Q: What does HSE06 give for an ultrathin sheet of tin sesquisulfide (Sn2S3)?
A: The calculated width of the largest electronic gap close to EF is 1.786 eV and the calculated gap between the highest occupied and lowest unoccupied levels is 1.786 eV.

Q: What does HSE06 give for Sc substituting for Ti in TiRuAl2 (F-43m) (1 in 16)?
A: The calculated width of the largest electronic gap close to EF is 0.774 eV and the calculated gap between the highest occupied and lowest unoccupied levels is 0.000 eV.

Task: estimate the DD-r2SCANH result for the point defect I(Cl) (4-fold site) in potassium trichloride (KCl3) (P-1, triclinic) (1/24 substitution).
Answer: calculated width of the largest electronic gap close to EF 4.623 eV and calculated gap between the highest occupied and lowest unoccupied levels 4.623 eV

Task: estimate the DSH result for the point defect Sc(Ga) in gallium(II) sulfide (GaS) (R-3m, rhombohedral) (1/14 substitution).
Answer: calculated width of the largest electronic gap close to EF 2.439 eV and calculated gap between the highest occupied and lowest unoccupied levels 2.439 eV
Measurements on GaS (3-layer polytype, R-3m) find a band gap of 2.55 eV (film, room-temperature photoluminescence).

Q: What does HSE06+D3(BJ) give for MoSCl3 (P-1, triclinic)?
A: The calculated width of the largest electronic gap close to EF is 2.400 eV, the calculated gap between the highest occupied and lowest unoccupied levels is 2.400 eV and the maximum site-projected spin moment is 0.786 Bohr magnetons.

Q: What does RS-DDH give for the point defect Sb(Cd) in CdCu2SiS2Se2 (C2, monoclinic) (1/4 substitution) (remark: doubtful: the k-mesh, or the interpolation on it, may be too coarse)?
A: The calculated width of the largest electronic gap close to EF is 0.406 eV, the total magnetization of the cell is 0.500 Bohr magnetons and the maximum site-projected spin moment is 0.151 Bohr magnetons.

Q: What does PBEsol give for the neutral point defect V(La) in W2ZnLa2Ba2O12 (R-3, rhombohedral) (periodic cell with 38 atoms)?
A: The calculated width of the largest electronic gap close to EF is 2.720 eV and the calculated gap between the highest occupied and lowest unoccupied levels is 0.000 eV.
Measurements on undoped W2ZnLa2Ba2O12 (R-3) find a band gap of 3.75 eV (powder, diffuse reflectance).

Task: estimate the HSE06 result for the point defect Bi(S) (site 1 of 3) in SnCuY3S7 (P6_3, hexagonal) (1/14 substitution).
Answer: calculated width of the largest electronic gap close to EF 1.022 eV, calculated gap between the highest occupied and lowest unoccupied levels 0.000 eV, total magnetization of the cell 1 Bohr magnetons and maximum site-projected spin moment 0.342 Bohr magnetons

Q: What does r2SCAN give for the point defect As(Se) (site 4 of 8) in HgCd7Se8 (P3m1, trigonal) (1/24 substitution)?
A: The calculated width of the largest electronic gap close to EF is 0.519 eV and the calculated gap between the highest occupied and lowest unoccupied levels is 0.000 eV.

Task: estimate the RS-DDH result for the point defect Te(Mg) in magnesium acetylide (MgC2) (P4_2/mnm, tetragonal) (1/8 substitution).
Answer: calculated width of the largest electronic gap close to EF 2.062 eV and calculated gap between the highest occupied and lowest unoccupied levels 2.062 eV

Task: estimate the HISS result for the neutral point defect V(S) (5-fold site) in LiSbS2 (R-3, rhombohedral) (periodic cell with 48 atoms).
Answer: calculated width of the largest electronic gap close to EF 1.422 eV and calculated gap between the highest occupied and lowest unoccupied levels 1.422 eV

Q: What does HSE06 give for the neutral point defect V(As) (site 8 of 8) in Al3GaAs4 (R3m, rhombohedral) (periodic cell with 48 atoms) (remark: doubtful: a hybrid seldom loses a moment, so this one has probably kept a false state from its start)?
A: The calculated width of the largest electronic gap close to EF is 0.693 eV, the calculated gap between the highest occupied and lowest unoccupied levels is 0.000 eV, the total magnetization of the cell is 0.000 Bohr magnetons and the maximum site-projected spin moment is 0.069 Bohr magnetons.
In experiments on undoped Ga0.25Al0.75As (alloy, F-43m), the band gap is 2.0 eV (300 K, indirect, Schottky barrier photoresponse).

Task: estimate the AK13 result for the neutral point defect Xe(i) in Ca2LiNSe (P4/mmm, tetragonal) (periodic cell with 40 atoms).
Answer: calculated width of the largest electronic gap close to EF 1.812 eV and calculated gap between the highest occupied and lowest unoccupied levels 1.812 eV

Q: What does r2SCAN+D3(BJ) give for the point defect Cu(Zn) in ZnMgO2 (P4/nmm, tetragonal) (1/8 substitution)?
A: The calculated width of the largest electronic gap close to EF is 0.990 eV and the calculated gap between the highest occupied and lowest unoccupied levels is 0.850 eV.
Experimentally, Mg0.5Zn0.5O (alloy) has a band gap of 4.5 eV (film).

Q: What does r2SCAN give for Pb substituting for In (site 1 of 2) in CdIn2S2Se2 (C2) (1 in 10) (remark: doubtful)?
A: The calculated width of the largest electronic gap close to EF is 0.656 eV.
As measured, undoped CdIn2S2Se2 (phase not stated) has a band gap of 1.95 eV (298 K).

Q: What does M06-SX give for BeSe (P4/nmm)?
A: The calculated width of the largest electronic gap close to EF is 3.703 eV and the calculated gap between the highest occupied and lowest unoccupied levels is 3.703 eV.
When BeSe (F-43m) is measured, the band gap is 4.0 eV.

Q: What does PBEsol give for the neutral point defect V(Pb) (next to 3 Se and 3 Te) in Pb4SSeTe2 (R-3m, rhombohedral) (periodic cell with 32 atoms)?
A: The calculated width of the largest electronic gap close to EF is 0.387 eV and the calculated gap between the highest occupied and lowest unoccupied levels is 0.000 eV.

Task: estimate the HSE06 result for vacancy-ordered double perovskite Rb2HfCl6 (Fm-3m).
Answer: calculated width of the largest electronic gap close to EF 5.478 eV and calculated gap between the highest occupied and lowest unoccupied levels 5.478 eV

Q: What does DD-r2SCANH give for the point defect Ta(Bi) in skippenite (Bi2Se2Te) (1/14 substitution)?
A: The calculated width of the largest electronic gap close to EF is 1.307 eV.
As measured, undoped Bi2Se2Te (alloy, R-3m) has a band gap of 0.25 eV (ARPES at 10-80 K).

Task: estimate the HSEsol result for HgBeS2 (R3m, rhombohedral).
Answer: calculated width of the largest electronic gap close to EF 1.713 eV and calculated gap between the highest occupied and lowest unoccupied levels 1.713 eV

Q: What does SCAN+rVV10 give for the neutral point defect P(i) in K2P3 (Fmmm, orthorhombic) (periodic cell with 30 atoms)?
A: The calculated width of the largest electronic gap close to EF is 0.348 eV and the calculated gap between the highest occupied and lowest unoccupied levels is 0.348 eV.

Task: estimate the HSE06 result for Pb7Se5Te2 (C2/m, monoclinic).
Answer: calculated width of the largest electronic gap close to EF 0.804 eV and calculated gap between the highest occupied and lowest unoccupied levels 0.804 eV

Task: estimate the HSEsol result for the point defect B(As) (6-fold site) in arsenic selenide (As2Se3) (C2/m, monoclinic) (1/12 substitution).
Answer: calculated width of the largest electronic gap close to EF 1.313 eV and calculated gap between the highest occupied and lowest unoccupied levels 1.313 eV
Experimentally, undoped As2Se3 (P21/c) has a band gap of 1.99 eV (single crystal, 10 K, electroabsorption).

Q: What does DD-r2SCANH give for a neutral Cu interstitial in CaMg2S3 (P-3m1) (24-atom cell) (remark: doubtful)?
A: The calculated width of the largest electronic gap close to EF is 3.692 eV, the total magnetization of the cell is 0.500 Bohr magnetons and the maximum site-projected spin moment is 0.042 Bohr magnetons.

Task: estimate the HSE06 result for the point defect O(As) (site 4 of 4) in Al2Ga2PAs3 (Cm, monoclinic) (1/12 substitution) (remark: doubtful: a hybrid seldom loses a moment, so this one has probably kept a false state from its start).
Answer: calculated width of the largest electronic gap close to EF 0.679 eV, calculated gap between the highest occupied and lowest unoccupied levels 0.000 eV, total magnetization of the cell 0.000 Bohr magnetons and maximum site-projected spin moment 0.000 Bohr magnetons

Q: What does DSH give for the neutral point defect V(Te) in HgMgTe2 (P-4m2, tetragonal) (periodic cell with 32 atoms)?
A: The calculated width of the largest electronic gap close to EF is 1.856 eV and the calculated gap between the highest occupied and lowest unoccupied levels is 1.856 eV.

Task: estimate the GAM result for BaLaCuS3 (Pnma).
Answer: calculated width of the largest electronic gap close to EF 1.283 eV and calculated gap between the highest occupied and lowest unoccupied levels 1.283 eV

Task: estimate the HSE06+D3(BJ) result for Cd substituting for Sn in 4H-SnS2 (P63mc) (1 in 18).
Answer: calculated width of the largest electronic gap close to EF 1.174 eV, calculated gap between the highest occupied and lowest unoccupied levels 0.361 eV, total magnetization of the cell 2 Bohr magnetons and maximum site-projected spin moment 0.247 Bohr magnetons
In the lab, undoped SnS2 (4-layer polytype, P63mc) shows a band gap of 2.22 eV (optical absorption).

Q: What does GW (G0W0@PBE) give for HgK2Rb2P2 (R-3m, rhombohedral)?
A: The calculated width of the largest electronic gap close to EF is 1.522 eV and the calculated gap between the highest occupied and lowest unoccupied levels is 1.522 eV.

Task: estimate the HSE06 result for Se substituting for W in scheelite SrWO4 (I41/a) (1 in 4).
Answer: calculated width of the largest electronic gap close to EF 6.056 eV and calculated gap between the highest occupied and lowest unoccupied levels 6.056 eV

Task: estimate the HSE06 result for wurtzite zinc sulphide (P6_3mc, hexagonal).
Answer: calculated width of the largest electronic gap close to EF 3.539 eV and calculated gap between the highest occupied and lowest unoccupied levels 3.539 eV
In the lab, it shows a band gap of 3.91 eV (2H, 2 K, gap at Gamma).

Task: estimate the EV93 result for Se substituting for S in BaCuAsS4 (I-4) (3.12% Se).
Answer: calculated width of the largest electronic gap close to EF 1.263 eV and calculated gap between the highest occupied and lowest unoccupied levels 1.263 eV